Calculated properties

## WSeTe [P63mc], sheet, 2 layers
PBE+D3(BJ) results
remark: doubtful
electron affinity: 3.2 eV

## rhombohedral Bi2Se3 [R-3m], sheet, 2 layers
PBEsol+D3(BJ) results
electron affinity: 5.2 eV

## θ-alumina, (100) slab, 11.5 Å film
DFT-PBE results
electron affinity: 2.6 eV
lab value: Al2O3 (phase not stated): electron affinity 1.92 eV

## ordered In₀.₅Ga₀.₅N [P3m1, #156], (112̄0) slab, 8.4 Å film
PBE+D4 results
electron affinity: 4.6 eV

## ordered In₀.₅Al₀.₅Se₀.₅Te₀.₅ [P3m1, #156], sheet, 2 layers
rev-vdW-DF2 results
remark: doubtful
electron affinity: 4.3 eV

## β-silver telluride, (001) slab, 11.4 Å film
DFT-r2SCAN results
electron affinity: 4.2 eV

## yttrium chloride (YCl₃) [C2/m, #12], sheet, 1 layer
PBE+D3(BJ) results
electron affinity: 3.3 eV

## Sr₂TiSnO₆ [I4/m, #87], (100) slab, 8.5 Å film
WC results
electron affinity: 3.6 eV

## monoclinic sodium hydroxide [P2₁/m, #11], (010) slab, 6.7 Å film
RPBE results
electron affinity: 0.8 eV

## CsTlClI [P4mm], (110) surface, 3.5 Å film
DFT-PBEsol results
electron affinity: 1.8 eV

## MgSbSe₃ [R3̄, #148], sheet, 2 layers
DFT-HSE06 results
electron affinity: 4.7 eV

## CuPt-ordered GaP₀.₅As₀.₅, (112̄0) slab, 8.0 Å film
PBE+D3(BJ) results
electron affinity: 4.0 eV

## zinc-blende Si₀.₅Ge₀.₅ [F4̄3m, #216], (110) slab, 21.8 Å film, hydrogen-capped
DFT-PBEsol results
electron affinity: 3.7 eV

## tetradymite-type Sb₂SeTe₂, sheet, 1 layer
RPBE+D3(BJ) results
electron affinity: 4.1 eV

## orthorhombic GeS [Pnma], sheet, 1 layer
PBE0@PBE results
electron affinity: 2.7 eV
lab value: GeS (Pnma): electron affinity 4.11 eV (photoemission ionisation energy minus band gap)

## WSSe [P3̄m1, #164], sheet, 3 layers
HSE06@PBE results
remark: doubtful
electron affinity: 4.0 eV

## ordered In₀.₂₅Ga₀.₇₅As₀.₂₅P₀.₂₅Sb₀.₅ [Cm, #8], (010) slab, 10.5 Å film
DFT-PBEsol results
electron affinity: 4.1 eV

## tantalum pentoxide (Ta₂O₅) [Cmmm, #65], (110) slab, 3.7 Å film
DFT-PBEsol results
electron affinity: 4.0 eV
lab value: Ta2O5 (phase not stated): electron affinity 3.3 eV

## ordered Sn₀.₅Ge₀.₅Se₀.₅Te₀.₅ [Cm, #8], (010) slab, 10.4 Å film
DFT-PBE results
electron affinity: 4.0 eV

## Ga₃Te₂Se [Cm, #8], sheet, 2 layers
r2SCAN+D3(BJ) results
remark: doubtful
electron affinity: 3.5 eV

## Cs₂FI [R3̄m, #166], (112̄0) slab, 7.2 Å film
DFT-PBEsol results
electron affinity: 0.9 eV

## In₂GaPAs₂ [Imm2, #44], (010) slab, 6.2 Å film
DFT-PBEsol results
electron affinity: 4.8 eV

## wurtzite gallium phosphide, (112̄0) slab, 7.6 Å film
HSE06@PBE results
electron affinity: 3.5 eV
lab value: GaP (zincblende, F-43m): electron affinity 3.65 eV (300 K)

## ordered Ge₀.₅Si₀.₅O₂ [C2, #5], (001) slab, 19.0 Å film
DFT-PBEsol results
electron affinity: 5.1 eV

## ordered GeS₀.₂Te₀.₈ [Cm, #8], (010) slab, 4.2 Å film
DFT-PBE results
electron affinity: 4.0 eV

## InGaAlP₃ [Cm, #8], (010) slab, 8.0 Å film
PBE0@PBE results
electron affinity: 3.4 eV

## germanium (Ge) [Ia3̄, #206], (110) slab, 7.5 Å film, hydrogen-capped
DFT-PBE results
electron affinity: 4.0 eV

## vacancy-ordered double perovskite cesium hexabromostannate [Fm3̄m, #225], (111) slab, 18.7 Å film
HSE06@PBE results
electron affinity: 4.5 eV

## ScInO₃ [R3̄, #148], (0001) slab, 9.6 Å film
DFT-r2SCAN results
electron affinity: 3.1 eV

## Li₂PdO₂ [Immm, #71], (010) slab, 7.6 Å film
DFT-PBEsol results
electron affinity: 3.3 eV

## sodium lanthanum titanate (NaLaTi₂O₆) [I4̄2m, #121], (100) slab, 8.2 Å film
DFT-PBE results
electron affinity: 3.9 eV

## rhombohedral molybdenum disulfide, sheet, 3 layers
r2SCAN+rVV10 results
remark: doubtful
electron affinity: 4.4 eV
lab value: MoS2 (P63/mmc): electron affinity 4 eV